r2SCAN run on AlGaNP (space group #160) finished: volume per atom = 15.5 Å^3/atom
WC run on ordered GeS₀.₅Se₀.₅, two-dimensional structure finished: wavenumber of the lowest-lying optical phonon at the Brillouin zone centre (negative if imaginary) = 73.32 cm-1
PET-OMat-S (machine-learned potential) run on Ag₂AuPd₃ (space group #38) finished: wavenumber of the lowest-lying optical phonon at the Brillouin zone centre (negative if imaginary) = 64.43 cm-1
PW91 run on Mo2SeS3, sheet, +1.6% uniaxial strain along a shortest lattice vector finished: CBM depth below vacuum = 4.12 eV
PBEsol run on Hf₂N₄Si (space group #122) finished: reciprocal of the direction-averaged inverse hole effective mass = 0.982 mₑ
PET-OMat-S (machine-learned potential) run on ordered Si₂.₂₅Ge₀.₇₅N₄ (space group #1), (100) in-plane biaxial strain of -1.5% finished: volume per atom = 10.9 Å^3/atom
PBE run on hexagonal MnTe (remark: doubtful) finished: electronic density of states near the Fermi level (within about 0.2 eV) = 0.166 states/eV per atom
SevenNet-l3i5 (machine-learned potential) run on Ir11Ni (space group P-6m2), +2.4% uniaxial strain along [1-100] finished: volume per atom = 14.5 Å^3/atom
PBE+D3(BJ) run on HfO2 (space group P-3m1) finished: modulus of rigidity (Hill average) = 41.34 GPa, aggregate Young's modulus Y (VRH) = 103.4 GPa, elastic constant C11 = 369.5 GPa, elastic constant C12 = 82.67 GPa, elastic constant C13 = 8.16 GPa; vs observed: HfO2 (P21/c): shear modulus = 109.2 GPa (powder, sonic resonance at room temperature); HfO2 (monoclinic, P21/c): Young's modulus = 246 GPa (ceramic, 298 K)
AM05 run on ordered AlP₀.₂As₀.₈ (space group #119) finished: calculated band-gap energy = 1.42 eV
MEAM (force field) run on FeCoNi (space group P3m1), -1% uniaxial strain along [0001] finished: strain energy = 0.935 meV atom⁻¹, longitudinal stress in uniaxial tension (+) or compression (−) = -2.643 GPa
r²SCAN+rVV10 run on KLiN₂Pb (space group #115) finished: calculated band-gap energy = 0.23 eV
r2SCAN run on AsNb₂O₁₀Sb (space group #6), (001) plane strained biaxially by +3.6%, remaining dimensions unchanged (remark: doubtful) finished: electronic density of states near the Fermi level (within about 0.4 eV) = 0.071 states/eV per atom, strain energy = 32.04 meV atom⁻¹
rSCAN run on Cu3Au-type HfRh₃, at a pressure of 5 GPa finished: volume per atom = 14.6 Å^3/atom; vs observed: HfRh3 (Pm-3m) at ambient pressure: volume = 14.96 Å³/atom (diffraction)
PET-MAD-S 1.6+D3(BJ) (machine-learned potential) run on Ba₃Si₄ (space group #136), (110) in-plane biaxial strain of +1.5% finished: volume per atom = 30.7 Å^3/atom
PBEsol run on ordered Sn₀.₁₂₅Si₀.₈₇₅C (space group #6) finished: CBM effective mass = 0.35 mₑ